Formula & Space group & System & experiment & Functional & Result \\
\hline
Sc₆Ni₂Ga₃Sn & #107 & - & - & MACE-MPA-0 (machine-learned potential) & shear modulus (Hill average) 27.85 GPa; Young's modulus (Hill average) 74.88 GPa; elastic constant C11 129.2 GPa; elastic constant C12 43.98 GPa; elastic constant C13 73.97 GPa; elastic constant C33 84.07 GPa \\
Ag₅NiSn₂ & #160 & - & - & GGA-PBEsol & density of states within about 0.2 eV of the Fermi level 0.356 states/eV per atom \\
cubic Laves phase HfW₂ & - & with the lattice vectors of TaW₂ & - & r²SCAN & mean distance to the nearest neighbour 2.791 Å; mean distance from the Hf site to its 16 nearest neighbours 3.129 Å \\
α-PbO2-type GeO₂ & - & biaxial ε∥ = -1%, (010) plane & unstrained GeO2 (P42/mnm): volume = 9.23 Å³/atom (diffraction) & HSE & volume 9.0 Å³/atom \\